Computed values

We ran r²SCAN+rVV10 on Ti$_{5}$SnTe$_{2}$(101) surface (space group I4/mcm) and found that its work function Φ is 3.95 eV. We ran r²SCAN+rVV10 on Mn$_{2}$Sb$_{2}$S$_{5}$ (space group C2/m) and found that its net spin moment is 0.00 μ_B/atom. We ran DD-r²SCANH on Mg3BeS4 (space group P-43m) and found that its DD-r2SCANH minimum direct gap minus fundamental gap is 0.00 eV. When rutile (TiO$_{2}$) is calculated with r²SCANh, the cell volume per atom is 10.3 Å³/atom. In the lab, it shows a volume of 10.38 Å³/atom (diffraction). When LiIn$_{4}$P$_{3}$Te$_{2}$(001) surface (space group I$\bar{4}$m2) is calculated with r²SCAN+rVV10, the specific surface energy is 0.43 J/m2. When GaSiPN4 (space group R-3) is calculated with fully quasi-harmonic phonons in HSE06 (with r²SCAN's k-mesh correction), the directionally averaged coefficient of linear thermal expansion at 300 K from HSE06 within the full quasiharmonic approximation is 1.4 ppm/°C. When the (013) surface of Ni2GaO4 (space group Imma) is calculated with r2SCAN meta-GGA, the specific surface energy is 1.35 J/m2. We ran HSE06 hybrid DFT on Ca$_{5}$Sb$_{2}$Te$_{2}$ (space group Cmce) and found that its theoretical E$_{g}$ is 1.25 eV. When CoTi$_{4}$N$_{3}$ (space group P6$_{3}$/mmc) is calculated with r2SCAN meta-GGA, the formation enthalpy is -1.47 eV atom⁻¹. We ran r2SCAN meta-GGA on NbVO$_{2}$Cl$_{4}$(100) surface (space group P1) and found that its specific surface energy is 0.03 J/m2. When TiMoC$_{2}$(121) surface (space group P2$_{1}$/c) is calculated with r2SCAN meta-GGA, the specific surface energy is 1.43 J/m2. We ran r²SCAN+rVV10 on CaNiGa$_{2}$ (space group Cmcm) and found that its modulus of rigidity (G) is 41 GPa and its Young's modulus (Y) is 103 GPa. When Heusler Fe2TiSn (space group Fm-3m) is calculated with r2SCAN meta-GGA, the modulus of rigidity (G) is 74 GPa and the Young's modulus (Y) is 187 GPa. When W$_{2}$B$_{3}$ (space group R$\bar{3}$m) is calculated with r²SCAN+rVV10, the bulk modulus B$_{0}$ is 319 GPa. We ran r2SCAN meta-GGA on Y$_{4}$GaN$_{3}$ (space group P6$_{3}$/mmc) and found that its modulus of rigidity (G) is 84 GPa and its Young's modulus (Y) is 206 GPa. When the (211) surface of TaNb2B2 (space group P4/mbm) is calculated with r2SCAN meta-GGA, the work function Φ is 3.95 eV. We ran HSE06 hybrid DFT on Bi$_{6}$O$_{6}$TeCl$_{4}$ (space group I4/mmm) and found that its formation enthalpy is -1.10 eV atom⁻¹. When NbCu$_{3}$ (space group Cmcm) is calculated with r²SCAN, quasi-harmonic to first order, the mean linear thermal expansion coefficient at 300 K from r2SCAN is 11.1 ppm/°C, the mean linear CTE (300–1000 K, r2SCAN) is 11.7 ppm/°C, the average Grüneisen parameter at 300 K (r2SCAN) is 1.88 and the r2SCAN thermal pressure coefficient at 300 K is 5.67 MPa/K. When MgZnS2 (space group P-4m2) is calculated with r2SCAN meta-GGA, the r2SCAN Boltzmann-transport lattice thermal conductivity κ$_{l}$ along the best-conducting direction at 300 K is 18.90 W/m-K. We ran Boltzmann equation in the hybrid HSE06 on RaHfSe$_{3}$ (space group Pnma) (temperature: 300) and found that its phonon ⟨Γ/ω⟩ at 300 K (HSE06, BTE) is 8.41 %. We ran r²SCAN+rVV10 on the (100) surface of SnSb2 (space group Cmmm) and found that its work function Φ is 4.63 eV. We ran r2SCAN meta-GGA on BeAs (space group Cmcm) and found that its net spin moment is 0.00 μ_B/atom. We ran r2SCAN meta-GGA on rhombohedral BaTiO$_{3}$ and found that its formation enthalpy is -3.41 eV atom⁻¹. When BaTiO3 (tetragonal, P4mm) is measured, the formation enthalpy is -1641 kJ/mol. We ran r2SCAN meta-GGA on Ca2In2O5 (space group Pnma) and found that its theoretical E$_{g}$ is 1.84 eV.